{"compound": "Sb4Se3Te3", "system": "sheet", "method": "revTPSS", "E_vac − E_CBM [eV]": 4.82}
{"compound": "Cl6CoCs2Ni", "space_group": "P-3m1", "method": "PBE", "net magnetization [Bohr magnetons per atom]": 0.50}
{"compound": "Al3GaO12Sc4", "space_group": "R3", "method": "PBEsol", "remark": "doubtful: the cell and its end members may not have kept one structure", "excess enthalpy over a mechanical mixture of R32 ScGaO3 and R32 ScAlO3 [meV per atom]": -0.047}
{"compound": "ordered In0.4Ga0.6N", "space_group": "C2", "system": "neutral missing N atom (site 2 of 3), 30-atom simulation cell", "method": "MS2", "calculated maximum bandgap in the neighbourhood of the Fermi energy [eV]": 1.757, "calculated HOMO-LUMO gap [eV]": 0.000, "measured": "In0.4Ga0.6N (alloy, P63mc): band gap = 2.05 eV (film, optical transmission)"}